DFT results

Q: What does r2SCAN meta-GGA give for MgZn2O3 (I-4m2, No. 119) (at 5 GPa)?
A: The unit-cell edge length a is 3.205 Å, the c is 13.39 Å, the mass density is 4.906 g/cm^3, the mean nearest-neighbor separation is 1.948 Å, the shortest Zn nearest-neighbour distance is 1.958 Å and the d_max from Zn to its first coordination shell is 1.960 Å.

Task: estimate the HSE06 hybrid DFT result for Cu2AlBS4 (I-4, No. 82) (+1.6% biaxial strain in the (001) plane).
Answer: unit-cell edge length a 5.250 Å, c 9.633 Å, mass density 3.666 g/cm^3, mean nearest-neighbor separation 2.083 Å, shortest Cu nearest-neighbour distance 2.305 Å and d_max from Cu to its first coordination shell 2.380 Å

Q: What does r²SCAN+D3(BJ) give for HfTiS4 (P-3m1) (+2.4% biaxial strain in the (0001) plane)?
A: The unit-cell edge length a is 3.607 Å, the c is 11.41 Å, the mass density is 4.579 g/cm^3, the mean nearest-neighbor separation is 2.499 Å, the shortest Hf nearest-neighbour distance is 2.531 Å and the d_max from Hf to its first coordination shell is 2.531 Å.

Q: What does r2SCAN meta-GGA give for Ta2WSi6 (C222, No. 21)?
A: The unit-cell edge length a is 4.708 Å, the length of lattice vector b is 8.239 Å, the c is 6.518 Å, the mass density is 9.382 g/cm^3 and the mean nearest-neighbor separation is 2.547 Å.

Task: estimate the r2SCAN meta-GGA result for Sn3Si5Ge8 (R3m).
Answer: unit-cell edge length a 4.072 Å, c 80.12 Å, mass density 4.667 g/cm^3 and mean nearest-neighbor separation 2.439 Å

Q: What does r2SCAN meta-GGA give for SrPdAuSi2 (I-4m2) (+1.2% uniaxial strain along [110])?
A: The unit-cell edge length a is 4.390 Å, the c is 9.954 Å, the mass density is 7.742 g/cm^3, the mean nearest-neighbor separation is 2.647 Å, the shortest Pd nearest-neighbour distance is 2.539 Å and the d_max from Pd to its first coordination shell is 2.539 Å.

Q: What does r2SCAN meta-GGA give for Cd3PBrI2 (Pm, No. 6) (-0.75% uniaxial strain along [010])?
A: The unit-cell edge length a is 7.235 Å, the length of lattice vector b is 4.403 Å, the c is 7.790 Å, the mass density is 4.699 g/cm^3, the mean nearest-neighbor separation is 2.636 Å and the shortest Br nearest-neighbour distance is 2.796 Å.

Task: estimate the r2SCAN meta-GGA result for Y3Sc2InN6 (C2/m, No. 12) (+3.6% uniaxial strain along [010]).
Answer: unit-cell edge length a 10.49 Å, length of lattice vector b 4.933 Å, c 6.632 Å, mass density 5.665 g/cm^3, mean nearest-neighbor separation 2.285 Å and shortest Sc nearest-neighbour distance 2.219 Å

Q: What does HSE06 hybrid DFT give for ordered ZnS0.5Se0.5 (I-42d, No. 122) (+1% biaxial strain in the (110) plane)?
A: The unit-cell edge length a is 5.572 Å, the c is 11.22 Å, the mass density is 4.609 g/cm^3, the mean nearest-neighbor separation is 2.390 Å, the shortest Zn nearest-neighbour distance is 2.365 Å and the d_max from Zn to its first coordination shell is 2.477 Å.

Q: What does r2SCAN meta-GGA give for V2B3 (Cmcm, No. 63) (+1% biaxial strain in the (001) plane)?
A: The unit-cell edge length a is 3.052 Å, the length of lattice vector b is 18.52 Å, the c is 2.959 Å, the mass density is 5.333 g/cm^3, the mean nearest-neighbor separation is 1.948 Å and the shortest B nearest-neighbour distance is 1.721 Å.
Measurements on V2B3 (Cmcm) find a = 3.06, b = 18.429, c = 2.984 Å (diffraction, on the paper's own axes).

Task: estimate the r2SCAN meta-GGA result for Ti2InN MAX phase.
Answer: unit-cell edge length a 3.070 Å, c 14.01 Å, mass density 6.519 g/cm^3, mean nearest-neighbor separation 2.314 Å and min. NN distance for In 2.973 Å
In experiments on it, a = 3.07, c = 13.97 Å (hexagonal) and the density is 6.54 g/cm³ (hexagonal, X-ray density).

Q: What does r2SCAN meta-GGA give for ordered Mg0.5Zn0.5S0.25Se0.75 (P3m1, No. 156) (+1% uniaxial strain along [11-20])?
A: The unit-cell edge length a is 4.048 Å, the c is 13.28 Å, the mass density is 3.923 g/cm^3, the mean nearest-neighbor separation is 2.458 Å, the shortest S nearest-neighbour distance is 2.429 Å and the d_max from S to its first coordination shell is 2.457 Å.

Q: What does r2SCAN meta-GGA give for ScZrN (P-6m2) (+0.75% biaxial strain in the (11-20) plane)?
A: The unit-cell edge length a is 3.204 Å, the c is 10.93 Å, the mass density is 5.160 g/cm^3, the mean nearest-neighbor separation is 2.367 Å, the shortest N nearest-neighbour distance is 2.174 Å and the d_max from N to its first coordination shell is 2.340 Å.

Task: estimate the HSE06 hybrid DFT result for Ba2IrZnO6 (Fm-3m, No. 225) (at 3 GPa) (remark: not the ground state).
Answer: unit-cell edge length a 8.031 Å, mass density 8.056 g/cm^3, mean nearest-neighbor separation 2.119 Å, shortest Ir nearest-neighbour distance 1.916 Å, d_max from Ir to its first coordination shell 1.916 Å and volumetric change -2.053 %

Q: What does DFT (PBEsol) give for CsErS2 (R-3m, No. 166) (-1.2% biaxial strain in the (0001) plane)?
A: The unit-cell edge length a is 3.990 Å, the c is 23.70 Å, the mass density is 5.552 g/cm^3, the mean nearest-neighbor separation is 2.888 Å, the shortest Cs nearest-neighbour distance is 3.413 Å and the d_max from Cs to its first coordination shell is 3.413 Å.
Measurements on unstrained CsErS2 (R-3m) find a = 4.039, c = 24.017 Å.

Task: estimate the r2SCAN meta-GGA result for ordered Ga0.2Al0.8N (Imm2, No. 44) (-0.5% uniaxial strain along [100]).
Answer: unit-cell edge length a 3.092 Å, length of lattice vector b 15.53 Å, c 4.405 Å, mass density 3.888 g/cm^3, mean nearest-neighbor separation 1.892 Å and shortest Ga nearest-neighbour distance 1.941 Å

Q: What does HSE06 hybrid DFT give for ordered Cd0.8Hg0.2Te (R3m, No. 160) (at 8 GPa)?
A: The unit-cell edge length a is 4.427 Å, the c is 54.11 Å, the mass density is 6.988 g/cm^3, the mean nearest-neighbor separation is 2.708 Å and the average nearest-neighbor distance at the 4-coordinate Te site is 2.709 Å.

Q: What does DFT (PBEsol) give for BaAg2Ge2 (I4/mmm)?
A: The unit-cell edge length a is 4.562 Å, the c is 10.63 Å, the mass density is 7.483 g/cm^3 and the mean nearest-neighbor separation is 2.774 Å.
As measured, it has a = 4.58, c = 10.69 Å (diffraction).

Task: estimate the r2SCAN meta-GGA result for KCa2InBr6 (R3, No. 146).
Answer: unit-cell edge length a 7.877 Å, c 19.52 Å, mass density 3.389 g/cm^3 and mean nearest-neighbor separation 2.962 Å

Task: estimate the r2SCAN meta-GGA result for Heusler FeCo2Ga (-0.75% uniaxial strain along [111]).
Answer: unit-cell edge length a 5.663 Å, mass density 8.905 g/cm^3, mean nearest-neighbor separation 2.437 Å, shortest Fe nearest-neighbour distance 2.437 Å, d_max from Fe to its first coordination shell 2.457 Å and average Poisson strain 0.154 %
As measured, unstrained FeCo2Ga (L2_1, Fm-3m) has a = 5.737 Å.

Q: What does r2SCAN meta-GGA give for CuAlTe2 (R3m) (+1.5% uniaxial strain along [1-100])?
A: The unit-cell edge length a is 4.325 Å, the c is 20.75 Å, the mass density is 5.181 g/cm^3, the mean nearest-neighbor separation is 2.573 Å, the shortest Cu nearest-neighbour distance is 2.545 Å and the d_max from Cu to its first coordination shell is 2.677 Å.
Measurements on unstrained CuAlTe2 (chalcopyrite, I-42d) find a density of 5.5 g/cm³.

Task: estimate the r2SCAN meta-GGA result for ordered Sn0.5Ge0.5O2 (I-4m2, No. 119) (at 15 GPa).
Answer: unit-cell edge length a 3.789 Å, c 9.364 Å, mass density 6.306 g/cm^3, mean nearest-neighbor separation 1.882 Å, shortest O nearest-neighbour distance 1.834 Å and d_max from O to its first coordination shell 2.068 Å

Q: What does HSE06 hybrid DFT give for KAgSe (P4/nmm, No. 129)?
A: The unit-cell edge length a is 4.542 Å, the c is 7.698 Å, the mass density is 4.724 g/cm^3, the mean nearest-neighbor separation is 2.989 Å and the average distance from K to its 9 nearest neighbors is 3.407 Å.
Experimentally, KAgSe (P4/nmm) has a = 4.52, c = 7.59 Å (PbFCl type, X-ray diffraction) and a density of 4.84 g/cm³ (PbFCl type, X-ray density, X-ray diffraction).

Q: What does r2SCAN meta-GGA give for TaMn4Ru (F-43m, No. 216)?
A: The unit-cell edge length a is 6.630 Å, the mass density is 11.44 g/cm^3, the mean nearest-neighbor separation is 2.463 Å, the shortest Mn nearest-neighbour distance is 2.321 Å and the d_max from Mn to its first coordination shell is 2.367 Å.

Q: What does r2SCAN meta-GGA give for V (Pm-3n, No. 223)?
A: The unit-cell edge length a is 4.769 Å, the mass density is 6.238 g/cm^3 and the mean nearest-neighbor separation is 2.455 Å.
When V (bcc, Im-3m) is measured, the density is 6.1 g/cm³.

Q: What does r2SCAN meta-GGA give for Ge5Si (I-4m2, No. 119)?
A: The unit-cell edge length a is 3.982 Å, the c is 16.89 Å, the mass density is 4.851 g/cm^3 and the mean nearest-neighbor separation is 2.431 Å.

Q: What does r2SCAN meta-GGA give for ordered Ga0.6Al0.4As0.8Sb0.2 (R3m, No. 160)?
A: The unit-cell edge length a is 4.082 Å, the c is 50.05 Å, the mass density is 4.723 g/cm^3 and the mean nearest-neighbor separation is 2.474 Å.

Task: estimate the HSE06 hybrid DFT result for Ga4AlAs3N2 (C2) (at 8 GPa).
Answer: unit-cell edge length a 11.10 Å, length of lattice vector b 5.073 Å, c 7.946 Å, mass density 5.759 g/cm^3, mean nearest-neighbor separation 2.067 Å and shortest Ga nearest-neighbour distance 1.952 Å

Q: What does r2SCAN meta-GGA give for Sc5RuAl4 (P4/mmm, No. 123)?
A: The unit-cell edge length a is 3.328 Å, the c is 16.78 Å, the mass density is 3.876 g/cm^3 and the mean nearest-neighbor separation is 2.877 Å.

Task: estimate the r2SCAN meta-GGA result for BaIn2TeSe3 (C2, No. 5).
Answer: unit-cell edge length a 6.860 Å, length of lattice vector b 11.73 Å, c 6.643 Å, mass density 5.158 g/cm^3, mean nearest-neighbor separation 2.758 Å and conventional unit-cell parameter β 118.2 °

Q: What does r2SCAN meta-GGA give for Ga6N2P3As (P3m1, No. 156) (+1% biaxial strain in the (0001) plane)?
A: The unit-cell edge length a is 3.700 Å, the c is 18.06 Å, the mass density is 4.764 g/cm^3, the mean nearest-neighbor separation is 2.173 Å, the shortest N nearest-neighbour distance is 1.943 Å and the d_max from N to its first coordination shell is 2.199 Å.

Task: estimate the r2SCAN meta-GGA result for MgZnSe2 (P-4m2) (+1.5% biaxial strain in the (001) plane).
Answer: unit-cell edge length a 4.156 Å, c 5.720 Å, mass density 4.162 g/cm^3, mean nearest-neighbor separation 2.504 Å, shortest Mg nearest-neighbour distance 2.562 Å and d_max from Mg to its first coordination shell 2.562 Å